{"formula": "Mg2SiO4 (dimagnesium silicate)", "sg": "Cmc2_1", "case": "substitutional tungsten on the silicon site, 1/10 substitution", "xc": "DFT-HSE06", "unit-cell parameter a [angstrom]": 2.791, "b [angstrom]": 9.421, "c-axis lattice parameter [angstrom]": 9.420, "average distance from the dopant site to its 6 nearest neighbors [angstrom]": 2.019, "relative change in mean atomic volume [%]": 2.334}
{"formula": "LaCuO3", "sg": "R-3c", "case": "Sc substituting for La, 1 in 8", "xc": "DFT-r2SCAN", "unit-cell parameter a [angstrom]": 5.462, "c-axis lattice parameter [angstrom]": 13.21, "relative change in mean atomic volume [%]": -0.628}
{"formula": "AlMn4W", "sg": "F-43m", "case": "substitutional rhenium on the manganese site, 1/16 substitution", "xc": "DFT-PBEsol", "unit-cell parameter a [angstrom]": 6.621, "average distance from the dopant site to its 6 nearest neighbors [angstrom]": 2.407, "relative change in mean atomic volume [%]": 2.267}
{"formula": "Al2In2AsSb3", "sg": "Cm", "xc": "DFT-r2SCAN", "unit-cell parameter a [angstrom]": 7.641, "b [angstrom]": 4.413, "c-axis lattice parameter [angstrom]": 29.09}
{"formula": "Ti6IrPd", "sg": "Pm-3", "case": "Cu substituting for Ir, 1 in 4", "xc": "DFT-r2SCAN", "unit-cell parameter a [angstrom]": 5.017, "average distance from the dopant site to its 12 nearest neighbors [angstrom]": 2.817, "relative change in mean atomic volume [%]": -0.013}
{"formula": "AlSr3O4H", "sg": "I4/mcm", "case": "substitutional sulfur on the oxygen site, 1/16 substitution", "xc": "DFT-r2SCAN", "unit-cell parameter a [angstrom]": 6.861, "c-axis lattice parameter [angstrom]": 11.27, "d_avg (doped site to nearest atom) [angstrom]": 2.194, "relative change in mean atomic volume [%]": 4.623}
{"formula": "NiBa2P", "sg": "R3m", "case": "substitutional lanthanum on the barium site (site 2 of 2), 1/14 substitution", "xc": "DFT-r2SCAN", "unit-cell parameter a [angstrom]": 4.167, "c-axis lattice parameter [angstrom]": 25.98, "average distance from the dopant site to its 6 nearest neighbors [angstrom]": 2.917, "relative change in mean atomic volume [%]": -1.345}
{"formula": "Cu2La2O5", "sg": "C2/m", "xc": "DFT-r2SCAN", "unit-cell parameter a [angstrom]": 13.10, "b [angstrom]": 4.038, "c-axis lattice parameter [angstrom]": 5.089, "mass per unit volume [g/cm^3]": 6.378, "avg. NN distance rNN [angstrom]": 2.023, "β (conventional cell) [°]": 110.3}
{"formula": "Al4InP2As3", "sg": "I-4m2", "case": "substitutional zinc on the indium site, 1/5 substitution", "xc": "DFT-r2SCAN", "unit-cell parameter a [angstrom]": 3.986, "c-axis lattice parameter [angstrom]": 28.54, "average distance from the dopant site to its 4 nearest neighbors [angstrom]": 2.447, "relative change in mean atomic volume [%]": -0.967}
{"formula": "PtSbTe", "sg": "P2_13", "experiment": "a = 6.48 Å", "xc": "DFT-r2SCAN", "unit-cell parameter a [angstrom]": 6.604, "mass per unit volume [g/cm^3]": 10.25, "avg. NN distance rNN [angstrom]": 2.724, "shortest interatomic distance d_min [angstrom]": 2.700}
{"formula": "CdZn3Se4", "sg": "Pmm2", "case": "Li substituting for Zn (site 2 of 2), 1 in 12", "xc": "DFT-r2SCAN", "unit-cell parameter a [angstrom]": 4.071, "b [angstrom]": 8.194, "c-axis lattice parameter [angstrom]": 5.782, "average distance from the dopant site to its 4 nearest neighbors [angstrom]": 2.502, "relative change in mean atomic volume [%]": -0.096}
{"formula": "Al3ZnAu4Sr2", "sg": "P-4m2", "case": "substitutional silver on the gold site (site 2 of 3), 12.5% Ag substitution", "xc": "DFT-r2SCAN", "unit-cell parameter a [angstrom]": 4.523, "c-axis lattice parameter [angstrom]": 10.43, "average distance from the dopant site to its 4 nearest neighbors [angstrom]": 2.655, "relative change in mean atomic volume [%]": 0.203}
{"formula": "Sc2CoAs", "sg": "Amm2", "case": "P substituting for As, 1 in 6", "xc": "DFT-r2SCAN", "unit-cell parameter a [angstrom]": 3.863, "b [angstrom]": 3.596, "c-axis lattice parameter [angstrom]": 9.890, "average distance from the dopant site to its 9 nearest neighbors [angstrom]": 2.652, "relative change in mean atomic volume [%]": -0.825}
{"formula": "Al8Pd6PtAgSr4", "sg": "I-42m", "xc": "DFT-r2SCAN", "remark": "doubtful: the k-mesh, or the interpolation on it, may be too coarse", "unit-cell parameter a [angstrom]": 6.347, "c-axis lattice parameter [angstrom]": 20.13}
{"formula": "La2Mo2O7", "sg": "I41/amd", "case": "S substituting for O (next to 4 La), 1 in 28", "xc": "DFT-r2SCAN", "unit-cell parameter a [angstrom]": 7.557, "c-axis lattice parameter [angstrom]": 10.70, "average distance from the dopant site to its 4 nearest neighbors [angstrom]": 2.500, "relative change in mean atomic volume [%]": 2.811}
{"formula": "V2ScBaO8", "sg": "P-3m1", "xc": "DFT-r2SCAN", "unit-cell parameter a [angstrom]": 5.590, "c-axis lattice parameter [angstrom]": 7.328}